DFT results

Compound & Symmetry & Case & Functional & Remark & Calculated E$_{gap}$ [eV] & lab value \\
\hline
MoS2 & - & sheet, +3% uniaxial strain along a shortest lattice vector & revPBE & - & 1.3 & - \\
In4AlN5 & R-3m & on the lattice of Sc4AlN5 & PBEsol & - & 1.4 & - \\
In$_{3}$ScBi$_{2}$N$_{6}$ & No. 5 & - & GW (G0W0@PBE) & - & 0.5 & - \\
SnGe & F-43m & -1% biaxial strain in the (110) plane & LDA & - & 0.0 & - \\
Zn$_{2}$MgO$_{3}$ & No. 156 & -3% biaxial strain in the (0001) plane, other dimensions held & PBEsol+D3(BJ) & - & 1.3 & Zn2MgO3 (alloy, P63mc): band gap 3.99 eV (film, optical transmission) \\
Ge$_{2}$SbInTe$_{5}$ & No. 156 & - & r2SCAN+rVV10 & - & 0.0 & - \\
SiGe & No. 12 & +1.5% biaxial strain in the (100) plane & GW (G0W0@PBE) & - & 0.8 & Si0.5Ge0.5 (alloy, amorphous): optical gap 1.43 eV (film, hydrogenated a-Si,Ge:H, about 50 at.% Ge, magnetron sputtered, Tauc plot) \\
Ag$_{5}$In$_{3}$O$_{4}$ & No. 6 & - & TPSS & - & 0.0 & - \\
HgZn$_{3}$Te$_{4}$ & No. 38 & Ima2 order & PBEsol & - & 0.5 & - \\
cubic MoZnSr$_{2}$O$_{6}$ & - & -1% biaxial strain in the (110) plane & HSE06@PBE & - & 4.0 & unstrained MoZnSr2O6 (I4/m): band gap 2.7 eV (powder, diffuse reflectance) \\
GeSb2SeTe3 & - & sheet, +4% biaxial strain in its plane & optB88-vdW & - & 0.2 & - \\
MgGeSe$_{2}$ & No. 156 & - & AM05 & doubtful: the gap is so narrow that the bands may be crossed or inverted & 0.1 & - \\
ZnMgO$_{2}$ & No. 166 & - & PBEsol & - & 2.3 & Mg0.5Zn0.5O (alloy): band gap 4.5 eV (film) \\
Ge3Si5 & Cm & - & HSE06@PBE & - & 1.1 & - \\
aluminium arsenide (AlAs) & No. 216 & on the lattice of AlP & LDA & - & 1.2 & unstrained AlAs (F-43m): band gap 2.23 eV \\
magnesium germanium diphosphide (MgGeP$_{2}$) & No. 122 & - & HSE06@PBE & - & 2.1 & MgGeP2 (sphalerite, F-43m): band gap 2.0 eV \\
K$_{5}$PS$_{4}$Cl$_{2}$ & No. 38 & on the lattice of Ag5PS4Cl2 & PBE0@PBE & - & 4.0 & - \\
WMoTe4 & P-3m1 & - & HSE06@PBE & - & 1.1 & - \\
GaInYN$_{3}$ & No. 44 & - & HSE06@PBE & - & 1.6 & - \\
Mn3FePd3Ni & Imm2 & +3% uniaxial strain along [100], other dimensions held & r2SCAN & not the ground state & 0.0 & - \\
Al$_{2}$Ga$_{3}$Sb$_{5}$ & No. 5 & - & HSE06@PBE & - & 1.2 & Al0.4Ga0.6Sb (alloy, F-43m): band gap 1.16 eV (300 K, cast ingot, p-type 8.6e17 to 2.8e18 cm-3, optical) \\
Sn$_{8}$Ni$_{3}$Co & No. 123 & - & LDA & - & 0.0 & - \\
MoMg$_{2}$N$_{2}$Br & No. 187 & on the lattice of Mg2MoN2Cl & rSCAN & - & 0.0 & - \\
plumbous fluoride (PbF$_{2}$) & No. 225 & - & AM05 & - & 4.4 & band gap 5.0 eV (cubic) \\